Computed values

formula  space group  theory  remark  enthalpy of formation [eV atom⁻¹]  lab value
trigonal BaBeTe$_{2}$  P3m1  PBE  -  -0.6  -
rhombohedral ordered Ga$_{0.2}$Al$_{0.8}$P  R3m  PBE  doubtful: it includes the strain energy of another functional's geometry  -0.6  -
orthorhombic ordered Zr$_{0.75}$Ti$_{0.25}$S$_{2}$  Amm2  PBE  -  -1.3  -
trigonal B$_{5}$AlN$_{6}$  P3m1  PBEsol  -  -1.1  -
trigonal Ga$_{2}$InAsSb$_{2}$  P3m1  PBEsol  -  -0.1  -
trigonal AlNO$_{4}$  P3$_{1}$21  LAK  doubtful: it includes the strain energy of another functional's geometry  -1.1  -
orthorhombic Sc$_{2}$YN$_{3}$  Immm  r2SCAN  -  -2.1  -
cubic Ba$_{2}$NaReO$_{6}$  Fm-3m  vdW-DF-C09  doubtful: it includes the strain energy of another functional's geometry  -2.7  -
monoclinic ordered Cd$_{0.75}$Zn$_{0.25}$Te  Cm  PBE  -  -0.5  -
CsCdCl3  R-3m  PW91  doubtful: it includes the strain energy of another functional's geometry  -1.5  CsCdCl3 (6-layer polytype, P63/mmc): formation enthalpy -873 kJ/mol (powder, 298.1 K, solution calorimetry)
FeAu7  I4/mmm  PET-OMat-S (machine-learned potential)  -  0.1  -
Al4TeSeS2  P3m1  PBE+D3(BJ)  -  -0.6  -
Mg2PCl  R3m  MACE-MPA-0 (machine-learned potential)  -  -0.9  -
tetragonal Mn$_{6}$ZnInC$_{2}$  P4/mmm  PBEsol  -  0.0  -
Hf2ZrTiN4  Cmmm  PBEsol  -  -1.9  -
tetragonal Sr$_{2}$GaTaO$_{6}$  I4/m  PBEsol  -  -2.9  -
trigonal Ge$_{2}$Al$_{2}$Se$_{5}$  P-3m1  RPBE  doubtful: it includes the strain energy of another functional's geometry  -0.4  -
monoclinic Sc$_{2}$YAlO$_{6}$  Cm  MACE-MPA-0 (machine-learned potential)  -  -3.4  -
monoclinic Mn$_{3}$P$_{2}$O$_{8}$  P2$_{1}$/c  PBE+U  -  -2.5  Mn3P2O8 (phase not stated): formation enthalpy -3116.7 kJ/mol (298 K)
trigonal ScGaAlN$_{3}$  P3m1  LDA  doubtful: it includes the strain energy of another functional's geometry  -1.6  -
orthorhombic InGaAlP$_{3}$  C222  PBEsol  -  -0.4  -
cubic SnTe$_{2}$  Fd-3m  PET-OMat-S (machine-learned potential)  -  -0.1  -
monoclinic TaTiV$_{2}$O$_{8}$  Cm  r2SCAN  doubtful: it includes the strain energy of another functional's geometry  -2.9  -
GeSn3  P2/m  PET-OMAD-S (machine-learned potential)  -  0.0  -